DFT-PBEsol run on TiMoHfN3 (space group P-3m1) finished: lowest Γ-point phonon frequency excluding acoustic modes (imaginary reported as negative) = 78.29 cm^-1
DFT-PBEsol run on Ba2CN2Br2 (space group C2/m), (001)-plane biaxial strain: -1.5%, cell clamped out of plane finished: lowest Γ-point phonon frequency excluding acoustic modes (imaginary reported as negative) = 60.38 cm^-1, mean clamped-ion dielectric constant = 3.563, long-wavelength refractive index n∞ averaged over polarisation directions = 1.887
DFT-PBEsol run on Ca3STe2 (space group P-3m1) finished: mean atomic volume = 27.9 A^3/atom
r2SCAN+D3(BJ) run on Zn2Hg2CaTe5 (space group R3m) finished: formation energy from the elements = -0.55 eV atom⁻¹
DFT-r2SCAN run on IrTi (space group Cmmm), ε_biax = -1.5% in the (001) plane (remark: without LO-TO splitting) finished: maximum zone-center phonon frequency (no LO-TO splitting) = 321 cm^-1
MACE-MPA-0 (machine-learned potential) run on GaRhEu (space group P4/nmm) finished: mean atomic volume = 22.2 A^3/atom
PET-OMAD-S (machine-learned potential) run on YIn2Sc2N5 (space group R-3m) finished: polycrystalline shear modulus in the Voigt-Reuss-Hill approximation = 110.6 GPa, Young's modulus E in the Hill approximation = 274.9 GPa, C11 = 339.9 GPa, C12 = 106.6 GPa, C13 = 92.90 GPa, C33 = 339.3 GPa
r2SCAN+D3(BJ) run on IrBa (space group R-3m) finished: density of states within about 0.2 eV of the Fermi energy = 0.707 states/eV per atom, ⟨vF⟩ = 3.290 10⁵ m/s, largest atomic spin magnetic moment = 0.532 Bohr magnetons
DFT-r2SCAN run on Cr2VTi3N6 (space group C2/m) finished: formation energy from the elements = -1.43 eV atom⁻¹
DFT-PBEsol run on NiTe2 (space group Pnnm) finished: mean atomic volume = 21.9 A^3/atom [experiment: NiTe2 (P-3m1): volume 22.94 Å³/atom (diffraction)]
vdW-DF run on NbTaHfC3 (space group P3m1), ε_biax = +2.4% in the (11-20) plane finished: calculated bandgap energy = 0.00 eV
N12 run on NiCo4Pd (space group P2/m) finished: density of states within about 0.2 eV of the Fermi energy = 0.929 states/eV per atom, spin polarization P close to the Fermi level = -69.74 %, largest atomic spin magnetic moment = 1.645 Bohr magnetons